Calculated properties

- Sc2ZrTaOs4 (312) in P4/mmm: DFT-r2SCAN work function 3.7 eV
- As2S15 in C2/c, antisite As on the S sublattice: the study of a defect (r2SCAN+rVV10, against HSE06's band edges) defect's formation energy in mid-gap, under the growth that favours it 1.18 eV
- SrCu2SiSe4 in P3_121: DFT-HSE06 calculated least direct gap 2.48 eV
- MoOsB4 in Pmm2: DFT-r2SCAN density 9.88 g/cm³, energy above competing phases 66 meV/atom, cohesive energy 6.73 eV/atom, states at Fermi level 0.33 per eV per atom
- Mn2Co8Ir10B in P-6m2: DFT-r2SCAN shear modulus 90 GPa, Young's modulus 241 GPa
- scheelite-type HfGeO4: r2SCAN0 formation energy -2.9 eV/atom
- Sr24YSi7O8 in Pm: r2SCAN+rVV10 (remark: the magnetic order is undecided) magnetic moment 0.1 μB/atom
- Rb3Nb8O12 (001) in I4/mmm: DFT-PBEsol surface energy 0.1 J/m2
- ordered PbZr0.5Ti0.5O3 in P4mm: DFT-r2SCAN shear modulus 47 GPa, Young's modulus 123 GPa [measured: PbZr0.5Ti0.5O3 (alloy): shear modulus 30 GPa (ceramic, sample possibly porous)]
- Mn9Cu2Al5 in R-3m: DFT-r2SCAN calculated band gap 0.0 eV
- B20 FeGe in P2_13: OFR2 density 8.73 g/cm³, states at Fermi level 0.73 per eV per atom
- ScV2O4 in P31: DFT-r2SCAN (remark: the magnetic order is undecided) magnetic moment 0.1 μB/atom
- MgAl6SiAs8 in P-421m: DFT-HSE06 calculated band gap 2.0 eV
- SmOBr in P4/nmm: DFT-r2SCAN formation energy -3.2 eV/atom [measured: formation enthalpy -941.3 kJ/mol (with estimated heat capacities, at 298 K, by Knudsen effusion)]
- ZnBe2Se3 in Imm2: r2SCAN+rVV10 density 4.74 g/cm³, energy above competing phases 13 meV/atom, cohesive energy 3.82 eV/atom
- VMoO3 in R-3: r2SCAN+U calculated least direct gap 1.33 eV
- NiMnF8 in Imm2, start: r²SCAN: spin-polarised G₀W₀@r2SCAN margin from the conduction edge up to the lowest empty d level by G0W0 from r2SCAN 0.00 eV
- Ho2SeS2 in C2/c: r2SCAN+rVV10 (remark: 4f moments left out) magnetic moment 0.0 μB/atom
- Pt2PdSi (110) in Cmcm: DFT-r2SCAN surface energy 1.6 J/m2
- TiGaAl2 (112) in I4/mmm: DFT-r2SCAN surface energy 1.6 J/m2
- TlAgZnGeS4 in I-4: DFT-HSE06 calculated band gap 2.1 eV
- LiMgInTe3 in Cc: the study of doping limits (r2SCAN, against HSE06's band edges) p-type doping limit above the valence-band top 0.81 eV, n-type doping limit below the conduction-band bottom 0.75 eV, lower doping limit 0.75 eV
- Sn4SbTe2 in R-3m, NM calculation: DFT-r2SCAN volume 33 Å³/atom
- BaGa4O7 (21-30) in P6_3/m: DFT-r2SCAN surface energy 1.2 J/m2
- PdHf7O16 in P1, (111) surface: DFT-r2SCAN (remark: may be polar) surface energy 1.4 J/m2
- Bi4Ti3O12 in Cc: HSE06 with spin-orbit coupling where it matters, at 300 K density-of-states mass of the electrons in HSE06 1.35 mₑ
- Ti2Cu2P3 in R-3m: DFT-r2SCAN volume 15 Å³/atom
- BaCu3MnN3 in P-6m2: DFT-r2SCAN largest atomic moment 1.92 μB, magnetisation 0.00 T, size of the spin polarisation at Fermi level 0.00 %, lead of parallel spins over the best other order -128 meV per magnetic atom
- Hf2Cr2C3 in C2/m: DFT-r2SCAN largest atomic moment 1.23 μB, magnetisation 0.00 T, size of the spin polarisation at Fermi level 0.00 %, lead of parallel spins over the best other order -30 meV per magnetic atom
- LaY3Hf2Ta2N10 (013) in Amm2: DFT-r2SCAN surface energy 1.3 J/m2
- W3Mo in Fm-3m, (110) surface: DFT-r2SCAN (remark: on (110), O next to Mo and W, H to W) energy of H2O's fragments side by side in r2SCAN -1.93 eV
- ordered Ca2Ge0.5Si0.5O4 in P2_1/m: r2SCAN+rVV10 density 3.31 g/cm³, energy above competing phases 3 meV/atom, cohesive energy 6.00 eV/atom